Benchmark for zircon-type ScVO4 (I41/amd)

Band gap. Calculations give 2.60 eV with PBEsol+SOC, 3.62 eV with PBEsol with ACBN0's U's, 4.68 eV with GW (G0W0@r2SCAN), 2.58 eV with LDA, 5.16 eV with QSGW with the vertex, 2.99 eV with SCAN+rVV10, 3.10 eV with SCAN, 2.70 eV with TPSS, 2.58 eV with PBEsol, 3.07 eV with MS0, 4.57 eV with GW (G0W0@PBE), 3.63 eV with MN15-L, 2.63 eV with vdW-DF3-opt2 and 3.52 eV with mBJ. In the lab it is 3.49 eV (optical gap, 77 K, lowest band of the luminescence excitation spectrum).

Highest zone-center phonon (calculated without LO-TO splitting). Calculations give 959 cm⁻¹ with r2SCANh, 898.5 cm⁻¹ with MACE-MPA-0 (machine-learned potential), 912.4 cm⁻¹ with PET-OMAD-S (machine-learned potential), 923 cm⁻¹ with PBEsol, 871.2 cm⁻¹ with vdW-DF2, 945 cm⁻¹ with r2SCAN+rVV10, 996.4 cm⁻¹ with HISS, 911 cm⁻¹ with optB88-vdW, 963.1 cm⁻¹ with HSE06, 938.7 cm⁻¹ with r²SCAN and 944.4 cm⁻¹ with r2SCAN+D3(BJ)-ATM. Measurements give 914.2 cm⁻¹ (powder, Raman).

Thermal expansion at 300 K. Calculations give 5.708 10⁻⁶/K with PET-OMAD-S (machine-learned potential), 5.458 10⁻⁶/K with PBEsol and 5.276 10⁻⁶/K with r²SCAN. Measurements give 12.95 10⁻⁶/K (zircon, along c, 293 to 1473 K, high-temperature XRD).

Bulk modulus. Calculations give 165 GPa with r2SCAN+U, 161.1 GPa with PBEsol, 167 GPa with the RPA on the bulk modulus (on r2SCAN's orbitals), 152.4 GPa with PET-OMAD-S (machine-learned potential), 163.8 GPa with HSE06, 165 GPa with r²SCAN, 154.3 GPa with PET-MAD-S 1.6 (machine-learned potential) and 169 GPa with r2SCAN+rVV10. Experiment gives 178 GPa (zircon, 300 K, high-pressure powder XRD).

Lattice constant c. Calculations give 6.109 Å with HSE06, 6.074 Å with PBEsol and 6.132 Å with r²SCAN. Measurements give 6.12 Å (diffraction).

Lattice constant a. Calculations give 6.77 Å with PBEsol, 6.787 Å with HSE06 and 6.798 Å with r²SCAN. Measurements give 6.777 Å (X-ray powder diffraction) and 6.779 Å (powder X-ray diffraction).